Simulation summary

Within r2SCAN, a HfPtSi2(010) slab (Pmc2_1) (film thickness 20.4 Å) (remark: doubtful: it includes the strain energy of another functional's geometry) is found to have a surface energy per unit area of 2.63 J/m2.

Within AM05, a RuIrGeSi(110) slab (P4mm) (film thickness 8.2 Å) is found to have a density of states within about 0.2 eV of the Fermi energy of 0.559 states/eV per atom.

Within PBE, CdSiN2 (R3m) is found to have an atomic volume of 12.5 Å³ per atom.

V(C)^{×} (site 4 of 6) in ordered Sn0.5Si0.5C (P3m1) (36 atoms/cell) was studied in PBE+D3(BJ) (remark: doubtful), where its total magnetic moment per cell equals 0.115 μB and its maximum spin magnetic moment on a single atom equals 0.010 μB.

Within PBEsol, a neutral Si vacancy in SiC (Imm2) (under -3% of biaxial strain in the (110) plane, 32-atom cell) is found to have a theoretical HOMO-LUMO energy gap ΔE_HL of 0.000 eV.

Within PBEsol, Ca(Ag) in AgTaS3 (Pnma) (Ca doping level: 25%) (remark: doubtful) is found to have a total magnetic moment per cell of 0.161 μB and a maximum spin magnetic moment on a single atom of 0.082 μB.

RuNiGe2 (P21) was studied in PET-OMat-S (machine-learned potential), where its G_Hill equals 61.81 GPa and its modulus of elasticity (Hill average) equals 163.6 GPa.

rock-salt GeS (Fm-3m) was studied in RPBE, where its atomic volume equals 20.6 Å³ per atom. In the lab, GeS (Pnma) shows a volume of 20.54 Å³/atom (diffraction).

Sb(Mg) (next to 1 S and 3 Te) in Mg3S2Te (P3m1) (1 out of 12) was studied in PBE, where its substitution energy equals 3.29 eV.

Within SevenNet-0 (machine-learned potential), In2AlGa3N6 (P1) is found to have a formation energy of -0.46 eV/atom.

Within r2SCAN, a CaB6(110) slab (Pm-3m) (film thickness 5.8 Å) is found to have a surface energy per unit area of 3.05 J/m2.

V(Si)^{×} in ordered Si0.5Ge0.5 (Pmma) (in the silicon-rich limit, using a cell of 32 atoms) was studied in PW91 (remark: doubtful: it includes the strain energy of another functional's geometry), where its energy of formation equals 2.87 eV.